First-principles data

r²SCAN gives RbPbSbBr6 (space group P312, No. 149) a me* of 0.67 mₑ.

HSE gives KNa2TlBrCl3 (space group Pm) a heat of formation of -1.7 eV/atom.

r²SCAN predicts that TaVGe2Si2 (space group C2/m) has a heat of formation of -0.2 eV/atom.

GGA-PBEsol gives ZrTiO4 (space group Pc) an average volume per atom of 11 A^3/atom.

optB88-vdW gives Ca2BiSb2 (space group Immm, No. 71) an elastic Debye temperature θD of 180.7 K.

r²SCAN gives MgYPdRh (space group F-43m, No. 216) an average volume per atom of 18 A^3/atom.

GGA-PBEsol gives ordered AgI0.75Br0.25 (space group I-42m, No. 121) a computed electronic band gap of 1.1 eV.

HSE06+D3(BJ) predicts that Ca2CdIBr5 (space group Cm, No. 8) (ε_[010] = -1.2%, uniaxial) has a computed electronic band gap of 3.7 eV.

GGA-PBEsol gives RbYS2 (space group R-3m, No. 166) (at 1 gigapascals) an average volume per atom of 26 A^3/atom. In the lab, RbYS2 (R-3m) at ambient pressure shows a volume of 26.95 Å³/atom (302 K, diffraction).

r²SCAN predicts that Ag2Pd2Ni (space group P2/m, No. 10) has a DOS within ~0.4 eV of EF of 0.535 states/eV per atom, a spin polarization near the Fermi level of -34.85 % and a maximum atom-resolved spin moment of 1.024 Bohr magnetons.

MACE-MPA-0 (machine-learned potential) predicts that BaLaMg2 (space group P4/mmm, No. 123) has a B0 of 25 GPa.

r²SCAN predicts that Cs2NaGaI4 (space group P2/m) has a hole effective mass mh* harmonically averaged over directions of 1.124 mₑ.

PET-MAD-S 1.6 (machine-learned potential) gives SrZrV2O8 (space group P-3m1, No. 164) a lowest q = 0 optical phonon frequency ν_opt (minus sign if imaginary) of -51.98 1/cm.

MACE-MPA-0 (machine-learned potential) predicts that Te2SeSO8 (space group Cm, No. 8) has an average volume per atom of 16 A^3/atom.

HSE gives NaMg4As3 (space group R-3m, No. 166) a computed lowest direct bandgap of 1.583 eV.

r²SCAN predicts that PtAl3 (space group P-3m1) has a product of resistivity and electron mean free path along the c direction of 11.32 10⁻¹⁶ Ω m².

GFN1-xTB (tight binding) predicts that GeSi4C5 (space group R3m) has an average volume per atom of 11 A^3/atom.

HSE gives ordered Zn0.75Cd0.25S (space group Amm2, No. 38) (remark: without LO-TO splitting) a highest-frequency Γ mode without LO–TO splitting of 346 1/cm.

DD-r²SCANH predicts that BeZnSeTe (space group Pmm2, No. 25) (ε_[001] = +0.5%, uniaxial) has a computed electronic band gap of 2.6 eV.

r²SCAN+D3(BJ) gives La2AgSi (space group Fm-3m, No. 225) a heat of formation of -0.5 eV/atom.

GGA-PBEsol gives Ti2PtNiAl2 (space group P-6m2, No. 187) a heat of formation of -0.7 eV/atom.

GGA-PBEsol gives TiNi5Al4 (space group P4/mmm, No. 123) a lowest q = 0 optical phonon frequency ν_opt (minus sign if imaginary) of 87.89 1/cm.

r²SCAN predicts that In2AlP2N (space group Cm, No. 8) has a computed electronic band gap of 0.5 eV.

GGA-PBEsol gives Pb4HgSTe4 (space group R3m, No. 160) a heat of formation of -0.3 eV/atom.